Calculated properties

willemite-II silicon nitride | PBE+D3 | theoretical direct band gap 4.220 eV [expt.: Si3N4 (cubic spinel, Fd-3m): band gap = 4.8 eV (powder, soft X-ray absorption and emission spectroscopy)]
Be3MnAu3Hg [R3], +3% biaxial strain in the (0001) plane | DFT (PBEsol) | length of lattice vector a 7.294 Å | c-axis length 7.516 Å | ρ 12.57 g cm⁻³ | nearest-neighbor distance averaged over all atoms 2.451 Å | min. Be–1NN distance 2.371 Å | distance from beryllium to the furthest atom in its first coordination sphere 2.840 Å